compound, space group, theory, modulus of rigidity (G) [GPa], modulus of elasticity in tension [GPa], experiment
VLi₃Cs₂O₄, Ibam, r2SCAN+U, 24, 62, -
La2(SeO3)2(SeO4), C2/c, r2SCAN, 25, 67, -
ordered Hf₀.₂₅Ti₀.₇₅N, Pm3̄m, r2SCAN, 190, 468, -
Sc2SeS, P-6m2, r2SCAN, 60, 149, -
BaZrCl6, R-3, r2SCAN+rVV10, 7, 19, -
ScMn2Pd9, P4/mmm, r2SCAN, 59, 157, -
SnGa₂ZnP₄, I4̄, r2SCAN, 50, 125, -
Ta8WRe3Au12, Pm, r2SCAN, 47, 131, -
cubic FeCsO₂, -, r2SCAN+U, 22, 61, -
PaNTe, P4/nmm, r2SCAN+D4, 41, 96, -
CaZnTaN3, Cc, r2SCAN, 45, 120, -
RhBi3, Pnma, r2SCAN+rVV10, 18, 48, -
Bi₄Te, P3̄m1, PBEsol, 21, 54, -
Ca₂Li₂N, R3̄m, r2SCAN+rVV10, 12, 30, -
Na2NbSe3, C2/m, r2SCAN+rVV10, 27, 67, -
ThCa₂N₂, R3̄m, r2SCAN+rVV10, 23, 62, -
Zn2NI, Pbca, r2SCAN+rVV10, 24, 65, -
Rb3KBa4Ti4Nb4O24, R3m, r2SCAN, 35, 96, -
RuV₂Si, F4̄3m, r2SCAN, 113, 290, -
SnCa₂GeTe₄, Cm, r2SCAN, 18, 46, -
PdZrSb, Pnma, r2SCAN, 34, 95, -
Ga₂In₆SeS₇, R3m, r2SCAN+rVV10, 17, 43, -
IrMn₃Hf₂, R3̄m, r2SCAN, 89, 220, -
SnPd₂Sr, R3̄m, PBEsol, 28, 73, -
SnAg₃, P6₃/mmc, r2SCAN+rVV10, 29, 80, SnAg3 (Pmmn): Young's modulus 78.9 GPa (nanoindentation)
Pd₃Mg₃LiGeSb₂, Imm2, r2SCAN+rVV10, 35, 93, -
TiHgO₃, R3̄, r2SCAN+rVV10, 23, 65, -
IrW₂B₆, Cmcm, r2SCAN, 253, 601, -
MgNi3O4, P4/mmm, r2SCAN+U, 115, 290, -
AlTlSiO₄, Pnma, r2SCAN, 34, 86, -
GeSiTe₃, P3̄, r2SCAN+rVV10, 9, 24, -
CdSb₂Se₂S₂, C2/m, r2SCAN+D4, 9, 23, -